NiAg2O4 (I41/a) | PET-OMAD-S (machine-learned potential) | volume per atom: 11.4 Å³ per atom
Al3GaSb4 (R3m, No. 160), -1.5% equibiaxial strain in (0001) | GGA-PBE | volume per atom: 29.5 Å³ per atom
AsB2N (P-6m2, No. 187) | rev-vdW-DF2 | volume per atom: 13.6 Å³ per atom
AgAu2Co (C2/m, No. 12), ε_[100] = -0.8%, uniaxial | EAM (force field) | volume per atom: 15.4 Å³ per atom
indium(III) phosphide, ε_[110] = -0.75%, uniaxial | PET-OMat-S (machine-learned potential) | volume per atom: 26.4 Å³ per atom [measured: unstrained InP (F-43m): volume = 25.41 Å³/atom (diffraction)]
KN3NiO9 (P-6c2, No. 188) | PBE+U | volume per atom: 14.2 Å³ per atom
Cu2MnGaTe4 (I-4), -1.6% biaxial strain in the (001) plane | GGA-PBEsol | volume per atom: 26.2 Å³ per atom
TiNbGe2Si2 (F222) | GGA-PBEsol | volume per atom: 14.9 Å³ per atom
IrPtW2 (Pmm2, No. 25) | GGA-PBE | volume per atom: 15.3 Å³ per atom
CaCu5-type Co5Y | GGA-PBEsol | volume per atom: 13.1 Å³ per atom [measured: volume = 14.06 Å³/atom (diffraction)]
Cd2SSe (P3m1) | GGA-PBEsol | volume per atom: 26.3 Å³ per atom
aluminum nitride (Pa-3, No. 205) | DFT-LDA | volume per atom: 9.8 Å³ per atom [measured: AlN (P63mc): volume = 10.43 Å³/atom (diffraction)]
Ge2Sb2Te5 (P-1), P-1 order with 61% unlike pairs | GGA-PBEsol | volume per atom: 29.9 Å³ per atom
O6Pb2SnZr (R3m, No. 160) | DFT-LDA | volume per atom: 13.8 Å³ per atom
CdO4Zn3 (P3m1, No. 156) | GGA-PBE | volume per atom: 13.4 Å³ per atom
B3 silver(I) bromide | GGA-PBEsol | volume per atom: 28.9 Å³ per atom [measured: AgBr (Fm-3m): volume = 24.07 Å³/atom (diffraction)]